Calculations on Hf$_3$ScZn$_2$Al$_6$ (R3m, rhombohedral) with PET-OMAD-S (machine-learned potential) yield an incompressibility of 107 GPa.

With r2SCAN+D3(BJ), we obtain for a sheet of CrSiTe3 (R-3) (1 layer) a cleavage energy of 0.3 J m⁻².

With HSE06 hybrid DFT, we obtain for a (100)-oriented CsAgS$_3$ surface (C2/c, monoclinic) (11.2 Å film) a theoretical E$_g$^dir of 0.262 eV.

Calculations on a neutral titanium vacancy defect (site 6 of 6) in Ti$_6$PtNiSi$_8$ (Pm, monoclinic) (32-atom cell, from the pure elements) with DFT-LDA (remark: doubtful: it includes the strain energy of another functional's geometry) yield a formation enthalpy of 2.4 eV.

With GGA-PBEsol, we obtain for a potassium atom occupying a cesium lattice site in Cs$_2$TcF$_6$ (P$\bar{3}$m1, trigonal) (16.7% K) an average DOS within approximately ±0.4 eV of the Fermi level of 0.932 states/eV per atom.

With HSE06 hybrid DFT, we obtain for a carbon atom occupying a nitrogen lattice site (site 1 of 6) in Sn$_2$GeSi$_3$N$_8$ (Cm, monoclinic) (1 in 16) a theoretical largest eigenvalue gap in the neighborhood of the Fermi level of 1.188 eV, a theoretical energy gap between occupied and unoccupied states of 0.635 eV, a total magnetic moment per cell of 1 Bohr magnetons and a largest local magnetic moment (spin contribution) of 0.302 Bohr magnetons.

With BLYP, we obtain for a neutral sodium vacancy defect in NaLuRuH$_6$ (F$\bar{4}$3m, cubic) (36-atom cell, from the pure elements) (remark: doubtful: it includes the strain energy of another functional's geometry) a formation enthalpy of 3.1 eV.

Calculations on Ba$_2$In$_2$O$_5$ (P4/mmm, tetragonal) with r2SCAN meta-GGA yield a theoretical largest eigenvalue gap in the neighborhood of the Fermi level of 0.725 eV and a theoretical energy gap between occupied and unoccupied states of 0.725 eV. Measurements on Ba2In2O5 (Ima2) find an optical gap of 2.94 eV (at an unstated temperature, by diffuse reflectance spectroscopy, on a polycrystal).

Calculations on pyroxene SrCoGe$_2$O$_6$ with HSE12 yield a magnetic moment of 0.3 Bohr magnetons per atom.

With HSE06 hybrid DFT, we obtain for the (110) surface of WIr2Al (P4/mmm) (6.0 Å film) an average DOS within approximately ±0.2 eV of the Fermi level of 0.580 states/eV per atom.

Calculations on a (001)-oriented Sc$_5$Si$_2$Te$_2$ surface (Cmce, orthorhombic) (10.8 Å film) with r2SCAN meta-GGA yield an average DOS within approximately ±0.2 eV of the Fermi level of 0.933 states/eV per atom.

With GGA-PBEsol, we obtain for a zirconium atom occupying a hafnium lattice site (site 2 of 2) in BaHf$_3$N$_4$ (P6$_3$/mmc, hexagonal) (1 in 18) an energy of substitution of 0.0 eV.